Simulation summary

PBE+D3(BJ) run on ordered InTe0.25Se0.25S0.5 in P3m1, P3m1 ordering, 0% unlike pairs finished: computed band gap = 0.22 eV
HSE06@PBE run on ordered Al0.5Ga1.5O3 in R3, -0.8% equibiaxial strain in (10-10) finished: computed band gap = 5.16 eV [expt.: Al0.5Ga1.5O3 (alloy, monoclinic beta, C2/m): band gap 5.15 eV (film, XPS energy loss onset)]
HSE06 run on Mn1 O3 Sr1 in I4/mcm finished: computed band gap = 1.82 eV [expt.: Mn1 O3 Sr1 (4H hexagonal perovskite, P63/mmc): band gap 2.5 eV (film, UV-Vis transmission)]
LDA+U run on CuRh2O4 in Fd-3m finished: computed band gap = 0.00 eV
HSE06@PBE run on GeSi3 in R3m, at 1.5 GPa finished: computed band gap = 1.07 eV
HSE06@PBE run on F1 Li1 in Fm-3m finished: computed band gap = 11.04 eV [expt.: band gap 14.2 eV]
PBE0@PBE run on GaAl3O6 in R32 finished: computed band gap = 7.39 eV [expt.: GaAl3O6 (alloy, R-3c): band gap 7.88 eV (film, XPS energy-loss onset)]
PBE run on Sb2 Sn2 Te5 in P1 finished: computed band gap = 0.00 eV